First-principles data

| crystal | symmetry | case | expt. | functional | result |
|---|---|---|---|---|---|
| MgCdZn2O4 | Amm2 | +0.75% uniaxial strain along [010] | - | PBE | lattice constant a 3.345 Å; lattice constant b 8.054 Å; lattice constant c 8.358 Å; density 4.889 g/cm³; mean distance to the nearest neighbour 2.016 Å; shortest distance from Cd to its first shell of neighbours 2.150 Å |
| WMoS2Se2 | Pm, #6 | - | - | r²SCAN+D3(BJ) | lattice constant a 5.595 Å; lattice constant b 3.234 Å; lattice constant c 12.79 Å; density 7.207 g/cm³; mean distance to the nearest neighbour 2.443 Å; β of the conventional cell 90.85 ° |
| ordered Cd0.5Zn0.5Te | P3m1, #156 | uniaxial [1-100] strain of -0.8% | - | PBEsol | lattice constant a 4.399 Å; lattice constant c 7.335 Å; density 5.815 g/cm³; mean distance to the nearest neighbour 2.676 Å; shortest distance from Cd to its first shell of neighbours 2.770 Å; longest distance from Cd to its first shell of neighbours 2.799 Å |
| alpha-quartz GeO2 | P3221 | - | a = 4.987, c = 5.652 Å (alpha-quartz type, 300 K, diffraction), density = 4.228 g/cm³ (hexagonal, α-quartz type) | PBE | lattice constant a 5.089 Å; lattice constant c 5.766 Å; density 4.031 g/cm³; mean distance to the nearest neighbour 1.766 Å; shortest distance from Ge to its first shell of neighbours 1.766 Å; longest distance from Ge to its first shell of neighbours 1.771 Å |
| ordered Na0.6Li0.4F | R-3m, #166 | uniaxial [0001] strain of +1.5% | - | PBEsol | lattice constant a 3.083 Å; lattice constant c 38.94 Å; density 2.764 g/cm³; mean distance to the nearest neighbour 2.173 Å; shortest distance from Li to its first shell of neighbours 2.109 Å; longest distance from Li to its first shell of neighbours 2.109 Å |
| h-BN | P63/mmc | at 4.5 GPa | BN (hexagonal, P63/mmc) at ambient pressure: density = 2.3 g/cm³; BN (hexagonal, graphite-like (B12), P63/mmc) at ambient pressure: a = 2.51, c = 6.69 Å | r²SCAN+rVV10 | lattice constant a 2.492 Å; lattice constant c 6.073 Å; density 2.524 g/cm³; mean distance to the nearest neighbour 1.438 Å; shortest distance from N to its first shell of neighbours 1.438 Å; longest distance from N to its first shell of neighbours 1.438 Å |
| HgZn5Te6 | Cm, #8 | - | - | r2SCAN | lattice constant a 7.576 Å; lattice constant b 13.12 Å; lattice constant c 7.577 Å; density 6.046 g/cm³; mean distance to the nearest neighbour 2.657 Å; β of the conventional cell 109.5 ° |
| Co3Ni3Cd2N2 | Pmmm, #47 | - | - | PBEsol | lattice constant a 3.731 Å; lattice constant b 3.790 Å; lattice constant c 7.700 Å; density 9.236 g/cm³; mean distance to the nearest neighbour 2.042 Å |
| Mg2VO4 | Fd-3m, #227 | ferromagnetically ordered | Mg2VO4 (spinel, Fd-3m): a = 8.391 Å (quenched from 850 C), density = 3.66 g/cm³ (X-ray density) | LDA | lattice constant a 8.241 Å; density 3.882 g/cm³; mean distance to the nearest neighbour 1.872 Å |
| CuV2O6 | P-1 | - | a = 3.543 Å (diffraction, on the paper's own axes) | PBEsol | lattice constant a 3.589 Å; lattice constant b 4.933 Å; lattice constant c 6.700 Å; density 3.869 g/cm³; mean distance to the nearest neighbour 1.734 Å; shortest distance from V to its first shell of neighbours 1.661 Å |
| FePtNi | P3m1, #156 | +1.6% equibiaxial strain in (11-20) | - | PBEsol | lattice constant a 2.665 Å; lattice constant c 6.354 Å; density 13.34 g/cm³; mean distance to the nearest neighbour 2.518 Å; shortest distance from Ni to its first shell of neighbours 2.471 Å; longest distance from Ni to its first shell of neighbours 2.708 Å |
| Sc2InGaO6 | R3, #146 | - | - | PBE | lattice constant a 5.330 Å; lattice constant c 14.38 Å; density 5.216 g/cm³; mean distance to the nearest neighbour 2.038 Å |